First-principles data

tetragonal Ti4Al3Si [I4/mmm, no. 139] by r2SCAN meta-GGA → volume 15.5 Å³ per atom
rhombohedral Ca15AgIn31GeO64 [R3m, no. 160] by r2SCAN meta-GGA → volume 14.2 Å³ per atom
two-layer pseudowollastonite (calcium metasilicate) [C2/c, no. 15] by SCAN → volume 13.1 Å³ per atom [experimental value: volume = 13.27 Å³/atom (diffraction)]
Hf6Hg4C5 [C2/m] by r2SCAN meta-GGA → volume 16.5 Å³ per atom
monoclinic V4Mn5Co [P2/m, no. 10] by r2SCAN meta-GGA → volume 12.6 Å³ per atom
cubic RhBi3 [Im-3, no. 204] by r²SCAN+rVV10 → volume 28.1 Å³ per atom
CsCuHfSe3 [Cmcm] by r²SCAN+rVV10 → volume 26.0 Å³ per atom
monoclinic Li4CdGe2TeSe6 [Cc, no. 9] by r²SCAN+rVV10 → volume 24.9 Å³ per atom
orthorhombic CdSn4Te5 [Immm, no. 71] by r²SCAN+rVV10 → volume 30.8 Å³ per atom
orthorhombic Y3Ge2Si [Cmcm, no. 63] by r2SCAN meta-GGA → volume 22.4 Å³ per atom
Ta2Te3 [C2/m] by r²SCAN+rVV10 → volume 26.5 Å³ per atom [experimental value: volume = 25.83 Å³/atom (diffraction)]
monoclinic BaCu2ThS4 [C2/m, no. 12] by r2SCAN meta-GGA → volume 23.8 Å³ per atom
triclinic ordered Na1.5Li0.5Mo3Se4 [P-1, no. 2] by r2SCAN meta-GGA → volume 20.2 Å³ per atom
orthorhombic HfMoB4 [Immm, no. 71] by r2SCAN meta-GGA → volume 9.3 Å³ per atom
tetragonal CuRhZrS4 [P4_122, no. 91] by r2SCAN meta-GGA → volume 18.5 Å³ per atom
tetragonal SrLa2Cu2O7 [I4mm, no. 107] by r2SCAN meta-GGA → volume 12.4 Å³ per atom
hexagonal Zr16InC8Te7 [P-6m2, no. 187] by r2SCAN meta-GGA → volume 18.2 Å³ per atom
GdVO4 [I41/amd] by r2SCAN meta-GGA → volume 13.8 Å³ per atom [experimental value: volume = 13.86 Å³/atom (293 K, diffraction)]
tetragonal CoRuAl2 [P4/mmm, no. 123] by r2SCAN meta-GGA → volume 12.4 Å³ per atom
hexagonal K2La5In2Te6 [P6_3mc, no. 186] by r²SCAN+rVV10 → volume 35.3 Å³ per atom
monoclinic Cs2K2Ge2Ta2Si2O15 [C2, no. 5] by r2SCAN meta-GGA → volume 16.5 Å³ per atom
cubic Fr2O (francium oxide) [Fd-3m, no. 227] by r²SCAN+rVV10 → volume 34.4 Å³ per atom
trigonal Gd17BiO27 [P3, no. 143] by r2SCAN meta-GGA → volume 15.4 Å³ per atom
InGa2Sb3 [Cc] by r²SCAN+rVV10 → volume 30.4 Å³ per atom
tetragonal Cu3VO4 (copper(I) vanadate) [I-42m, no. 121] by HSE06 hybrid DFT → volume 11.9 Å³ per atom
Mg3W2O10 [P42/mnm] by r²SCAN+U → volume 11.2 Å³ per atom
Si9O4N6 [P21] by r2SCAN meta-GGA → volume 13.4 Å³ per atom
ordered inverse spinel magnesium indium oxide [P4_122, no. 91] by r2SCAN meta-GGA → volume 12.5 Å³ per atom
triclinic Ti16Ge8O47Te [P1, no. 1] by HSE06 hybrid DFT → volume 19.4 Å³ per atom
tetragonal CaYNiGa2Si [I-4m2, no. 119] by r2SCAN meta-GGA → volume 19.7 Å³ per atom
Ni16Be16H [I4/mmm], no spin by r2SCAN meta-GGA → volume 8.5 Å³ per atom
rhombohedral W6Re2PtC7 [R-3m, no. 166] by r2SCAN meta-GGA → volume 10.9 Å³ per atom